First-principles data

C2Mo2V in R-3m by LDA -> average volume per atom 10.7 A^3/atom
AsTaY in I4/mmm by LDA -> average volume per atom 19.5 A^3/atom
BiK2LaSe4 in P2/m by PBEsol -> average volume per atom 30.6 A^3/atom
In3P2Sb in I-4m2 by PET-OMAD-S (machine-learned potential) -> average volume per atom 28.2 A^3/atom
As2STe2 in R-3m by rVV10 -> average volume per atom 26.8 A^3/atom
AlCsS2 in C2/c, uniaxial [010] strain of +1.6% by MACE-MPA-0 (machine-learned potential) -> average volume per atom 32.6 A^3/atom
AlGa3N2P2 in P3m1, uniaxial [11-20] strain of +1.5% by r2SCAN -> average volume per atom 15.7 A^3/atom
B11 AgTi by revTPSS -> average volume per atom 16.7 A^3/atom; vs expt.: AgTi (P4/mmm): volume 17.17 Å³/atom (diffraction)